Formula & Space group & System & Theory & Remark & Result & experiment \\
\hline
orthorhombic K$_{8}$Hg$_{2}$In$_{5}$VTe$_{16}$ & Cmm2, #35 & - & HSE06 & - & calculated electronic band gap 0.00 eV & - \\
Ba4MgHf3O11 & Pmmm & - & r2SCAN & - & E$_{f}$ -3.42 eV atom⁻¹ & - \\
rhombohedral CaZr$_{3}$C$_{2}$N$_{2}$ (01$\bar{1}$8) surface & R$\bar{3}$m, #166 & - & RPBE & on (01−18), nearest to Ca and N & dissociative adsorption barrier of gas-phase NH$_{3}$ (RPBE) 0.08 eV; dissociation barrier of adsorbed NH$_{3}$ (RPBE) 0.51 eV; RPBE transition-state energy for NH$_{3}$ dissociation 0.08 eV; RPBE dissociative adsorption energy of NH$_{3}$ (adjacent fragments) -0.60 eV & - \\
SrCu2Si & Cmcm & - & r2SCAN & - & density 5.30 g cm⁻³; ΔE vs. competing phases 81 meV/atom; atomisation energy per atom 3.80 eV atom⁻¹; density of states at the Fermi level 0.46 per eV per atom & - \\
tetragonal TaReC & P4/nmm, #129 & - & r2SCAN & - & density 16.98 g cm⁻³; atomisation energy per atom 8.13 eV atom⁻¹; density of states at the Fermi level 0.322 per eV per atom & - \\
monoclinic aluminum tantalate & P2/c, #13 & - & HSE06 & - & cell volume per atom 10.0 Å³ per atom & AlTaO4 (C2/m): volume 11.73 Å³/atom (diffraction) \\
monoclinic HfNb$_{4}$C$_{3}$NH & Cm, #8 & - & r2SCAN & - & net magnetic moment μ 0.00 μ_B/atom & - \\
hexagonal HfCoGa (11$\bar{2}$1) surface & P$\bar{6}$2m, #189 & - & RPBE & - & RPBE-calculated nitrogen adsorption energy ΔE_N* -1.23 eV & - \\
cubic RbPb$_{26}$Se$_{26}$F (210) surface & Fm$\bar{3}$m, #225 & - & r2SCAN & - & specific surface energy 0.29 J m⁻² & - \\
CsGaS2-mC64 & C2/c & - & HSE06 & - & calculated electronic band gap 3.76 eV & - \\
triclinic Bi$_{6}$Ti$_{4}$O$_{17}$ & P1, #1 & - & HSE06 & - & calculated E$_{g}$^dir 3.80 eV; calculated fundamental gap including spin–orbit effects 3.35 eV & - \\
X1-lanthanum oxyorthosilicate (10$\bar{1}$) surface & - & against: GaAs & band alignment (HSE06, as a correction to r2SCAN) & - & conduction-band discontinuity ΔE$_{C}$ with respect to GaAs (HSE06 hybrid functional) 3.24 eV; HSE06 hole injection barrier from GaAs 1.61 eV; limiting energy barrier from GaAs at the lowest-energy facet with the HSE06 hybrid functional 1.61 eV & - \\
rhombohedral Ca$_{33}$Mn$_{4}$SnO$_{38}$ & R3, #146 & - & r2SCAN+U & the magnetic order is undecided & net magnetic moment μ 0.00 μ_B/atom & - \\
tetragonal Fe$_{3}$CuAl$_{4}$ & P4/mmm, #123 & - & r2SCAN & - & E$_{f}$ -0.22 eV atom⁻¹ & - \\
orthorhombic YCuS$_{2}$ (011) surface & Pnma, #62 & - & r2SCAN+rVV10 & perhaps lowered by a distortion & specific surface energy 0.73 J m⁻² & - \\
cubic Ag$_{3}$(BF$_{4}$)Te & P$\bar{4}$3m, #215 & - & r2SCAN+rVV10 & - & net magnetic moment μ 0.00 μ_B/atom & - \\